Simulation summary

compound  symmetry  system  method  result  measured
Sb2OTe2  -  atomically thin sheet, +1.5% biaxial strain in its plane  DFT-PBE  valence band maximum below the vacuum level 4.69 eV  -
zinc-blende ZnO  -  -  BLYP  volume 12.7 Å^3/atom  ZnO (P63mc): volume 11.90 Å³/atom (298 K, diffraction)
WSnTe4  P-6m2  -  vdW-DF-cx  enthalpy of formation 0.04 eV/atom  -
MgSnO2  P4mm  -  r2SCAN+D3(BJ)  volume 17.0 Å^3/atom  -
ZnSiPAs  R3m  -  DFT-PBE  volume 21.0 Å^3/atom  -
ordered Sn0.25Si0.75O2  P3  at 1.5 GPa  HSE06@PBE  theoretical energy band gap 5.43 eV  -
Cu2GaAl2  P3m1  at 8 GPa  PBE+D4  electronic DOS in a window of about ±0.2 eV centered on the Fermi energy 0.261 states/eV per atom  -
Hf2Zr2CN3  Imm2  +2% biaxial strain in the (010) plane  DFT-PBEsol  volume 12.2 Å^3/atom  -